SevenNet-l3i5 (machine-learned potential) predicts that Ru3As10P2 (P-1, #2) has a V/N of 18.8 Å³ per atom. MACE-MPA-0 (machine-learned potential) gives Ag2PS3 (silver hexathiohypodiphosphate) (Imm2, #44) a V/N of 21.7 Å³ per atom. Experimentally, Ag2PS3 (P212121) has a volume of 20.21 Å³/atom (diffraction). r2SCAN+rVV10 gives r-boron nitride a V/N of 8.7 Å³ per atom. In experiments on BN (F-43m), the volume is 5.91 Å³/atom (diffraction). DFT (r2SCAN) predicts that CuSiO3 (R-3) has a V/N of 8.8 Å³ per atom. DFT-PBEsol predicts that Ag3Al5 (Amm2, #38) has a V/N of 16.3 Å³ per atom. PET-OMAD-S (machine-learned potential) predicts that GeC (P42/mnm) has a V/N of 12.5 Å³ per atom. DFT (r2SCAN) predicts that cristobalite-type boron arsenate (ε_biax = +2.4% in the (110) plane) has a V/N of 11.9 Å³ per atom. When unstrained BAsO4 (I-4) is measured, the volume is 11.26 Å³/atom (diffraction). DFT (r2SCAN) gives ScCuSe2 (Pnma) a V/N of 20.8 Å³ per atom. PET-OMAD-S (machine-learned potential) gives Ta2NbWRu2 (Cmmm, #65) a V/N of 15.8 Å³ per atom. rev-vdW-DF2 predicts that GePbC3 (R-3m, #166) has a V/N of 13.8 Å³ per atom. DFT-PBEsol predicts that Mg2BiAsO6 (Cmcm, #63) has a V/N of 13.1 Å³ per atom. DFT-PBEsol gives zinc-blende aluminum monophosphide a V/N of 20.5 Å³ per atom. MS-PBEl gives NbAu2 (P6/mmm, #191) a V/N of 16.9 Å³ per atom. In experiments on it, the volume is 16.89 Å³/atom (diffraction). DFT (r2SCAN) gives ScZrSi2Sb2 (P4mm, #99) a V/N of 20.5 Å³ per atom. DFT-PBEsol predicts that Sc2Zr2Au (I4/mmm, #139) has a V/N of 21.0 Å³ per atom. MACE-MPA-0+D3(BJ) (machine-learned potential) predicts that Al2S2BrI (Pmm2, #25) has a V/N of 24.3 Å³ per atom. DFT (r2SCAN) gives MgSc3O (Pmmm, #47) a V/N of 18.6 Å³ per atom. hybrid DFT (HSE06) gives InGa4Sb5 (R3m, #160) (at 1.5 gigapascals) a V/N of 29.3 Å³ per atom. PBEsol0+SOC gives Pb3SnS4 (R-3m) (at 6 GPa) a V/N of 22.9 Å³ per atom. DFT (r2SCAN) gives rhombohedral perovskite BiAlO3 (ε_biax = +1.6% in the (11-20) plane) a V/N of 11.4 Å³ per atom. DFT (r2SCAN) predicts that BaZrCu (P4/nmm, #129) has a V/N of 27.7 Å³ per atom. r2SCAN+SOC predicts that SnSi5As8 (Pm, #6) has a V/N of 24.0 Å³ per atom. MACE-MPA-0 (machine-learned potential) gives Ti2Ag (I4/mmm, #139) (+1% uniaxial strain parallel to [100]) a V/N of 17.3 Å³ per atom. SevenNet-0 (machine-learned potential) predicts that In2Ga2AsSb3 (Pmm2, #25) (ε_biax = +2% in the (100) plane) has a V/N of 32.1 Å³ per atom. SevenNet-0 (machine-learned potential) predicts that Ba2IrO3 (Immm, #71) has a V/N of 18.2 Å³ per atom. DFT (r2SCAN) predicts that ScPt5Al2 (I4/mmm, #139) has a V/N of 15.1 Å³ per atom. DFT (r2SCAN) gives Ni3Zn2Al (Cmmm, #65) a V/N of 11.6 Å³ per atom. DFT (r2SCAN) gives CdZnSeTe (R3m, #160) (ε_biax = -0.8% in the (10-10) plane) a V/N of 28.5 Å³ per atom. SevenNet-0 (machine-learned potential) predicts that delta-WN (P-6m2) has a V/N of 10.4 Å³ per atom. In the lab, it shows a volume of 10.23 Å³/atom (diffraction). r2SCAN+D3(BJ)-ATM+SOC predicts that Bi2SiO5 (Cmc21) (-1% uniaxial strain along [100]) has a V/N of 13.8 Å³ per atom. TM gives CaInSeS (R3m, #160) a V/N of 24.2 Å³ per atom. rVV10 gives HfSn2S6 (R-3, #148) (at 2 gigapascals) a V/N of 22.4 Å³ per atom.